A 2D sheet of 3R-WS<sub>2</sub> (2-layer) was studied in HSE06@PBE, where its theoretical E<sub>gap</sub> equals 1.9 eV. Measurements on WS2 (R3m) find an optical gap of 2.02 eV (film, 1 layer, photoluminescence band centre).

The (110) surface of CoCu3 (space group P4/mmm) (7.0 Å film) was studied in DFT-PBEsol, where its avg. NN distance r<sub>NN</sub> equals 2.422 angstrom, its film thickness t from the outermost nuclear positions equals 5.309 angstrom and its shortest interatomic distance d<sub>min</sub> equals 2.311 angstrom.

B2 ScAg(110) (9.6 Å slab) was studied in DFT-PBEsol, where its electronic density of states near the Fermi level (within about 0.2 eV) equals 1.068 states/eV per atom.

A neutral Br antisite on the Cl site (site 1 of 2) in ordered RuCl1.5Br1.5 (space group Amm2) (32-atom cell) was studied in rVV10 (remark: doubtful), where its electronic density of states near the Fermi level (within about 0.4 eV) equals 0.599 states/eV per atom.

Within DFT-PBEsol, Sc<sub>2</sub>CSe(11-20) (space group R-3m, no. 166) (3.5 Å slab) (remark: doubtful: it includes the strain energy of another functional's geometry) is found to have a surface energy σ of 1.2 J m⁻².

Substitutional F on the O site (FO) (site 3 of 3) in a sheet of SbAsO<sub>4</sub> (1 of 16 replaced) was studied in HSE06@PBE, where its theoretical largest energy gap near the Fermi level equals 2.241 eV, its theoretical ε(lowest unoccupied) − ε(highest occupied) equals 1.994 eV, its net spin magnetisation per cell equals 1 μB and its largest local magnetic moment (spin contribution) equals 0.205 μB.

GaIn<sub>2</sub>AlTe<sub>2</sub>Se<sub>2</sub> (space group C2, no. 5) was studied in DFT-PBEsol, where its average distance between In and its 4 nearest neighbours equals 3.013 angstrom and its average distance between Al and its 4 nearest neighbours equals 3.004 angstrom.

InSbSeTe2 (space group R3m) was studied in MACE-MPA-0+D3(BJ) (machine-learned potential), where its lowest zone-centre optic mode frequency (negative when imaginary) equals 43.84 cm-1.

ordered In<sub>0.5</sub>Ga<sub>0.5</sub>P(110) (space group Pmn2<sub>1</sub>, no. 31) (10.7 Å slab) was studied in DFT-PBE (remark: doubtful: it includes the strain energy of another functional's geometry), where its surface energy σ equals 0.8 J m⁻².

Within DFT-PBE, Ge<sub>2</sub>Sc<sub>3</sub>BiSe<sub>4</sub>Te<sub>4</sub> (space group Pmm2, no. 25) (remark: doubtful: the cell and its end members may not have kept one structure) is found to have an enthalpy of mixing ΔH<sub>mix</sub> from the Pmm2 end members GeSc<sub>2</sub>Se<sub>2</sub>Te<sub>2</sub> and GeBi<sub>2</sub>Se<sub>2</sub>Te<sub>2</sub> of 7.717 meV atom⁻¹.

Substitutional Sb on the Sn site (SbSn) in SnCdF<sub>6</sub> (space group R-3, no. 148) (1 of 4 replaced) was studied in DFT-PBE (remark: doubtful), where its ΔE<sub>sub</sub> equals 1.7 eV.

Within optB88-vdW, BiSbBr6 (space group R3) is found to have a lowest zone-centre optic mode frequency (negative when imaginary) of 38.94 cm-1.

Within DFT-PBEsol, the (110) surface of AlTaO4 (space group I41md) (9.2 Å film) is found to have a surface energy σ of 1.2 J m⁻².

A neutral Si vacancy in Li4Mg2SiSn (space group Cmm2) (32-atom cell) was studied in B3LYP, where its largest local magnetic moment (spin contribution) equals 0.000 μB.

Within MACE-MPA-0 (machine-learned potential), Sn<sub>2</sub>CSi<sub>9</sub> (space group P3, no. 143) is found to have an elastic stiffness coefficient c<sub>44</sub> of 25.73 GPa, a highest Γ-point phonon frequency of the simulation cell of 514.3 cm-1, an enthalpy of mixing ΔH<sub>mix</sub> from the P3 end members SnSi<sub>3</sub> and CSi<sub>3</sub> of 31.25 meV atom⁻¹, a polycrystalline Poisson's ratio ν (Hill average) of 0.285, a polycrystalline longitudinal elastic wave velocity v<sub>l</sub> of 5.469 km s⁻¹ and a transverse acoustic velocity v<sub>T</sub> in polycrystalline form of 2.997 km s⁻¹.

Within DFT-PBEsol, substitutional Sb on the Zn site (SbZn) (site 1 of 4) in Zn<sub>4</sub>CdSSe<sub>4</sub> (space group Cm, no. 8) (1 of 12 replaced) is found to have a net spin magnetisation per cell of 1 μB and a largest local magnetic moment (spin contribution) of 0.242 μB.

The (010) surface of ZrGeO4 (space group Cmmm) (6.8 Å film) was studied in DFT-r2SCAN, where its ionization energy equals 7.8 eV.

Within r2SCAN+rVV10, P substituting for Si in Ge4Si (space group R-3m) (1 in 14) (remark: doubtful: it includes the strain energy of another functional's geometry) is found to have a ΔE<sub>sub</sub> of 0.6 eV.

Within DFT (LDA), a neutral Si-on-Ge antisite (SiGe) in GeSi<sub>2</sub>N<sub>4</sub> (space group I-42d, no. 122) (28-atom supercell, elemental reference states) (remark: doubtful: it includes the strain energy of another functional's geometry) is found to have an E<sub>f</sub> of -2.2 eV.

Within GFN1-xTB (tight binding), Al<sub>3</sub>P<sub>2</sub>As (space group Imm2, no. 44) is found to have a mean atomic volume of 21 Å³ per atom.

A film, in (001) orientation, of SnO<sub>2</sub> (approx. thickness 8 Å, Ge instead of the outermost Sn) was studied in PBE+D3(BJ), where its ionization energy equals 7.4 eV.

Within rSCAN, substitutional Mg on the Li site (MgLi) in ferroelectric TaLiO<sub>3</sub> (1 of 8 replaced) (remark: doubtful: it includes the strain energy of another functional's geometry) is found to have a ΔE<sub>sub</sub> of 0.5 eV.

TiMo3CN3 (space group P3m1) was studied in MACE-MPA-0 (machine-learned potential), where its bulk modulus B equals 347 GPa.

Within DFT-r2SCAN, Al2PAs (space group P3m1) is found to have a theoretical direct gap E<sub>g</sub>,dir of 2.353 eV.

Within DFT-PBEsol, substitutional N on the Se site (NSe) in ordered CdSe<sub>0.5</sub>Te<sub>0.5</sub> (space group R3m, no. 160) (14.3% N substitution) is found to have a lattice parameter a of 4.356 angstrom, a length of lattice vector c of 21.80 angstrom, a mean dopant–neighbour distance over the 4 closest atoms of 2.165 angstrom and a change in average atomic volume of -4.393 %.

A film, in (100) orientation, of MoSi<sub>2</sub> (approx. thickness 8 Å, W instead of the outermost Mo) was studied in DFT-r2SCAN, where its theoretical E<sub>gap</sub> equals 0.0 eV.

TiSi<sub>3</sub>C<sub>4</sub>(11-20) (space group P3m1, no. 156) (6.3 Å slab) was studied in DFT-PBEsol, where its surface energy σ equals 2.4 J m⁻².

A 2D sheet of TaGaTe<sub>4</sub> (space group P2/m, no. 10) (3-layer) was studied in PBE+rVV10L, where its vacuum work function equals 4.9 eV.

Within DFT-PBEsol, neutral interstitial C (C<sub>i</sub>) in ordered PtGe<sub>0.25</sub>Si<sub>0.75</sub> (space group Pm, no. 6) (32-atom supercell) is found to have a largest host-atom relaxation distance of 0.771 angstrom.

A neutral Hf vacancy (VHf) (next to 2 Hf, 10 Si and 2 Ta) in TaHf<sub>3</sub>Si<sub>8</sub> (space group C222, no. 21) (24-atom supercell, elemental reference states) was studied in DFT-r2SCAN, where its E<sub>f</sub> equals 4.2 eV.

trigonal NbLiO<sub>3</sub>(11-20) (7.7 Å slab) was studied in HSE06@PBE, where its E<sub>vac</sub> − E<sub>CBM</sub> equals 3.5 eV. As measured, NbLiO3 (R3c) has an electron affinity of 1.5 eV.

Within DFT-PBEsol, PbCdSSe(11-20) (space group R3m, no. 160) (4.1 Å slab) is found to have a surface energy σ of 0.2 J m⁻².